Mn3PtAu2Sb3 (space group P3m1) by GGA-PBE (remark: doubtful: it includes the strain energy of another functional's geometry) => ΔEf -0.08 eV per atom
Cu2SSe (space group P3m1) by GGA-PBEsol => ΔEf -0.19 eV per atom
hexagonal Li4CTe6O (space group P-62m) by SevenNet-0 (machine-learned potential) => ΔEf -0.24 eV per atom
chalcopyrite InAgSe2 by PET-MAD-S 1.6 (machine-learned potential) => ΔEf -0.53 eV per atom [expt.: formation enthalpy = -241.8 kJ/mol, or -0.6265 eV/atom]
Ca2SeTe (space group R3m) by MACE-MPA-0 (machine-learned potential) => ΔEf -1.61 eV per atom
orthorhombic SnSi9 (tin silicide) (space group Imm2) by PET-OMAD-S (machine-learned potential) => ΔEf 0.05 eV per atom
monoclinic AgGaCl4 (silver gallium chloride) (space group C2/m) by PBE+D3(BJ) => ΔEf -0.94 eV per atom
monoclinic Ta-W-Mo compound TaW2Mo (space group P2/m) by GGA-PBEsol => ΔEf -0.09 eV per atom
trigonal TaSi7C8 (space group P3m1) by r2SCAN meta-GGA (remark: doubtful: it includes the strain energy of another functional's geometry) => ΔEf -0.25 eV per atom
hexagonal NbSTe (space group P-6m2) by GGA-PBEsol (remark: doubtful: it includes the strain energy of another functional's geometry) => ΔEf -0.77 eV per atom
orthorhombic Ti3TaSi3Ge (space group Pmm2) by MACE-MPA-0 (machine-learned potential) => ΔEf -0.43 eV per atom
θ-Al2O3 (space group C2/m) by GGA-PBE => ΔEf -3.01 eV per atom [expt.: Al2O3 (corundum, R-3c): formation enthalpy = -1675.7 kJ/mol (298 K, internally consistent dataset, optimised value)]
trigonal Zn3S2Se (space group P3m1), P3m1 atomic arrangement with 33% mixed pairs by PBEsol+D3(BJ) => ΔEf -0.77 eV per atom
tetragonal SnCuO2 (tin copper oxide) (space group P4mm) by SevenNet-l3i5 (machine-learned potential) (remark: doubtful: it includes the strain energy of another functional's geometry) => ΔEf -0.85 eV per atom
β-Si3N4 by PBE+D3 (remark: doubtful: it includes the strain energy of another functional's geometry) => ΔEf -1.15 eV per atom [expt.: formation enthalpy = -828 kJ/mol (powder, 298.15 K, fluorine combustion calorimetry)]
cubic Li-Sn-Bi compound LiSnBi (space group F-43m) by GGA-PBEsol => ΔEf -0.09 eV per atom
hexagonal CdGeAs4O2 (space group P-6m2) by GGA-PBE (remark: doubtful: it includes the strain energy of another functional's geometry) => ΔEf 0.09 eV per atom
rhombohedral CaAl2ZrO6 (calcium aluminum zirconium oxide) (space group R32) by GGA-PBE => ΔEf -3.01 eV per atom
monoclinic Pt-Ag-Cu compound PtAg2Cu3 (space group Cm) by PET-OMAD-S (machine-learned potential) => ΔEf 0.04 eV per atom
trigonal Hg2SSe (space group P3m1) by GGA-PBEsol (remark: doubtful: it includes the strain energy of another functional's geometry) => ΔEf -0.20 eV per atom
Pb2HfTiO6 (space group Pmm2) by vdW-DF => ΔEf -2.66 eV per atom
trigonal AgGaO2 (silver gallium oxide) (space group P3m1) by GGA-PBE => ΔEf -0.90 eV per atom
WMoCo6 (space group P-6m2) by RPBE (remark: doubtful: it includes the strain energy of another functional's geometry) => ΔEf 0.01 eV per atom
tetragonal PbSrTi2O6 (lead strontium titanium oxide) (space group I-42m) by revPBE (remark: doubtful: it includes the strain energy of another functional's geometry) => ΔEf -2.68 eV per atom
Li2AgSn2 (space group I41/amd) by PBEsol+D3 (remark: doubtful: it includes the strain energy of another functional's geometry) => ΔEf -0.34 eV per atom
NiCuSn2 (space group Pmma) by GGA-PBEsol => ΔEf -0.20 eV per atom
rhombohedral AgNa7O4 (silver sodium oxide) (space group R-3m) by WC => ΔEf -0.99 eV per atom
VGe2Sb (space group R3m) by DFT-LDA (remark: doubtful: it includes the strain energy of another functional's geometry) => ΔEf 0.18 eV per atom
AuZr2 (space group I4/mmm) by MACE-MPA-0 (machine-learned potential) => ΔEf -0.42 eV per atom
trigonal Cd2MgS2Se (space group P3m1) by DFT-LDA => ΔEf -0.90 eV per atom
Sn3S2Se (space group P-3m1) by GGA-PBE => ΔEf -0.41 eV per atom
SnPbSi2O8 (space group Pmmm) by MACE-MPA-0 (machine-learned potential) => ΔEf -1.79 eV per atom